Within HSE12, ordered CdS0.25Se0.75 (Pm, No. 6) is found to have a calculated widest gap near the Fermi level of 1.913 eV and a calculated gap between filled and empty levels of 1.913 eV.
A nanosheet of ZrPt2S6 (C2/m, No. 12) (2-layer slab) was studied in r²SCAN+D3(BJ)+SOC (remark: doubtful: the cells may differ in a second way, such as a distortion that only some of them made, so their differences needn't come from the stated change), where its ionization energy equals 6.21 eV.
CdHg2Se2Te (Cmc2_1, No. 36) was studied in PET-OMat-S (machine-learned potential), where its formation energy equals -0.30 eV per atom.
Within r2SCAN, the neutral point defect Zn_Ga in Zn3Ga3Al (R-3, No. 148) (28-atom host supercell) is found to have a mean outward shift of the defect site's first shell of neighbours of -0.049 Å and a largest shift of a host atom of 0.125 Å.
Within r2SCAN, Sr2RuCuO6 (100) (I4/m, No. 87) (10.5 Å thick) is found to have a magnetic moment of 0.19 μB per atom.
The point defect Ga_Sn (site 4 of 4) in SrMg2Sn4 (P-1, No. 2) (1 of 16 replaced) was studied in HSE06, where its substitution energy equals -0.11 eV.
Within r2SCAN, Co2Pt2Ni3 (001) (I4/mmm, No. 139) (12.2 Å thick) is found to have a work function of 5.60 eV.
Within PBEsol, the neutral point defect V_Cs in Cs2SnHg2Te4 (P-1, No. 2) (36-atom host supercell) is found to have a mean outward shift of the defect site's first shell of neighbours of -0.020 Å and a largest shift of a host atom of 0.163 Å.
The (11-20) surface of PdNi7 (R-3m) (6.3 Å film) was studied in optPBE-vdW, where its density of states within about 0.2 eV of the Fermi level equals 1.706 states/eV per atom, its spin polarisation near the Fermi level equals -76.09 % and its largest spin moment on one atom equals 0.784 μB.
ordered Ga0.5Al0.5As0.5Sb0.5 (010) (Cm, No. 8) (8.0 Å thick) was studied in HSE03, where its calculated band gap equals 0.00 eV.
Within PBEsol, the point defect Ga_Si in Ca4Al3Si (Pmm2, No. 25) (1 of 4 replaced) is found to have a density of states within about 0.4 eV of the Fermi level of 0.615 states/eV per atom.
Within r2SCAN, the neutral point defect V_Rh (next to 10 Ni and 2 Rh) in Rh3Ni5 (I-4m2, No. 119) (32-atom host supercell) is found to have a mean outward shift of the defect site's first shell of neighbours of -0.041 Å and a largest shift of a host atom of 0.111 Å.
Within r2SCAN, Pt2AgAuGa4 (Pm, No. 6) is found to have a formation energy of -0.42 eV per atom.
Co3Cu4Ni (Pm, No. 6) was studied in EAM (force field), where its shear modulus (Hill average) equals 64.66 GPa, its Young's modulus (Hill average) equals 168.3 GPa, its highest zone-centre vibration of the computed cell equals 301.4 cm⁻¹, its energy of mixing from Co3Ni5 and Co3Cu5 in the P2/m structure equals 5.168 meV/atom, its Poisson's ratio (Hill average) equals 0.302 and its longitudinal speed of sound in a polycrystal equals 5.057 km/s.
HfGeO4 (P-421m) was studied in WC, where its hole mass (harmonic mean over directions) equals 1.953 m_e.
Within r²SCAN0, strontium pyrotantalate (Cmcm, No. 63) is found to have a calculated widest gap near the Fermi level of 5.630 eV and a calculated gap between filled and empty levels of 5.630 eV. As measured, it has a band gap of 4.6 eV.
Within HISS, ZrCuGa (11-20) (P-6m2, No. 187) (8.3 Å thick) is found to have a calculated band gap of 0.00 eV.
Within PBEsol, CaPtP (P63/mmc) is found to have an elastic constant C33 of 107.8 GPa, an elastic constant C44 of 34.63 GPa, a Poisson's ratio (Hill average) of 0.329, a longitudinal speed of sound in a polycrystal of 4.505 km/s, a transverse speed of sound in a polycrystal of 2.275 km/s and an elastic Debye temperature of 281.8 K.
Within PBEsol, Hf4Zr4Ir4Co3Ni (P-43m, No. 215) (remark: not the ground state) is found to have a density of states within about 0.4 eV of the Fermi level of 0.916 states/eV per atom, a spin polarisation near the Fermi level of -8.91 %, a largest spin moment on one atom of 0.915 μB and an energy of mixing from HfZrIrCo and HfZrIrNi in the F-43m structure of 1.612 meV/atom.
The (100) surface plane of orthogersdorffite (nickel arsenic sulfide) (5.6 Å thick) was studied in HSE06 (remark: doubtful), where its calculated band gap equals 0.24 eV.
CaPb2SnTe4 (P2/m, No. 10) was studied in mBEEF, where its calculated widest gap near the Fermi level equals 0.644 eV and its calculated gap between filled and empty levels equals 0.644 eV.
Within r2SCAN, the point defect C_N in Sc3GeN2 (P6_3/mmc, No. 194) (1 of 12 replaced) is found to have a lattice constant a of 3.231 Å, a lattice constant c of 18.76 Å, a mean distance from the doped site to its 6 nearest neighbours of 2.259 Å and a change in volume per atom of 1.052 %.
Within PBEsol, NiGe4 (101) (P4/nbm, No. 125) (5.7 Å thick) is found to have a density of states within about 0.2 eV of the Fermi level of 0.415 states/eV per atom.
LiRuO2 (Pnnm, No. 58) was studied in MACE-MPA-0 (machine-learned potential), where its volume equals 9.2 Å³ per atom.
A neutral Co vacancy in Fe3Co (Cmmm) (32-atom cell) was studied in r²SCAN+rVV10, where its density of states within about 0.4 eV of the Fermi level equals 0.509 states/eV per atom, its spin polarisation near the Fermi level equals -49.11 %, its net spin moment of the cell equals 77.12 μB and its largest spin moment on one atom equals 2.978 μB.
BaMg2Bi2 (I4/mmm) was studied in AM05 (remark: doubtful: the gap is so narrow that the bands may be inverted), where its electron effective mass equals 0.26 electron masses.
Within r²SCAN+D3(BJ), a neutral Se-on-Ga antisite (site 6 of 7) in Ga7AlSe8 (P3m1) (48-atom cell) is found to have a mean outward shift of the defect site's first shell of neighbours of 0.236 Å and a largest shift of a host atom of 0.630 Å.
The (001) surface of VAlF5 (Immm) (11.3 Å film) was studied in HSEsol, where its ionization energy equals 7.22 eV.
Within TM, PtAg (R-3m, No. 166) is found to have a density of states within about 0.2 eV of the Fermi level of 0.674 states/eV per atom and a mean Fermi velocity of 5.332 10⁵ m/s.
Within LDA, Al3BNAs3 (P1, No. 1) is found to have a calculated band gap of 0.00 eV.
Within PBEsol, Na2TaVSe4 (11-20) (P-6m2, No. 187) (3.5 Å thick) is found to have a calculated band gap of 0.00 eV.
Within r2SCAN, a neutral H interstitial in Fe3Pt2Ni3 (P4mm) (32-atom cell, from the pure elements) is found to have a formation energy of 0.20 eV.